According to HSE06, Dy3NSe3 (Pnma) (remark: 4f levels left out) has a computed least direct gap of 1.90 eV and a computed band gap with spin-orbit coupling of 1.80 eV.

At the HSE06 level, monoclinic Cd2P3Cl (C2/c) shows a computed least direct gap of 2.36 eV.

Experimentally, Si (Cmcm) has a smallest direct gap of 1.39 eV (powder, optical absorption edge). At the HSE06 level, open-framework Si (Si24) shows a computed least direct gap of 1.09 eV.

Measurements on MgAl2O4 (Fd-3m) find a density of 3.55 g/cm³ (spinel, given as specific gravity). According to HSE06, MgAl2O4 spinel (Fd-3m) has a computed least direct gap of 7.22 eV, a density of 3.59 g/cm³ and an energy above competing phases of -47 meV/atom.

According to HSEsol, tetragonal CdIn16Ge7Te32 (I-4) has a computed least direct gap of 0.99 eV, a density of 5.53 g/cm³ and an energy above competing phases of 88 meV/atom.

At the HSE06 level, triclinic Cs2Bi2O5 (P1) shows a computed least direct gap of 3.44 eV and a computed band gap with spin-orbit coupling of 3.16 eV.

According to HSE06, ZnAu2AlF7 (Imma) has a computed least direct gap of 1.63 eV.

At the r²SCAN+rVV10 level, hexagonal Ba4Ta2O9 (P6_3/m) shows a computed least direct gap of 4.56 eV.

At the HSE06 level, monoclinic CdAu2SnSe3S (Cm) shows a computed least direct gap of 1.09 eV.

According to HSE06, monoclinic Ba3H2As4O14 (C2/c) has a computed least direct gap of 5.65 eV.

At the HSEsol level, Ca2SnSe4 (Cmmm) shows a computed least direct gap of 1.18 eV, a density of 4.37 g/cm³ and an energy above competing phases of 42 meV/atom.

According to HSE06, tetragonal K3Mg2F7 (I4/mmm) has a computed least direct gap of 9.32 eV.

At the HSE06 level, triclinic CsGeTaS5 (P-1) shows a computed least direct gap of 1.84 eV.

Experiment gives ScVO4 (I41/amd) an optical gap of 3.49 eV (77 K, lowest band of the luminescence excitation spectrum). According to HSE06, zircon-type ScVO4 (I41/amd) has a computed least direct gap of 4.16 eV.

As measured, As2Se3 (phase not stated) has a smallest direct gap of 2.0 eV (single crystal, 300 K, optical absorption). At the HSE06 level, monoclinic As2Se3 (P2_1/c) shows a computed least direct gap of 2.26 eV.

When MgTe (F-43m) is measured, the band gap is 3.5 eV (quoted in the Experimental column of Table 1). At the HSE06 level, NiAs-type MgTe (P63/mmc) shows a computed least direct gap of 2.82 eV.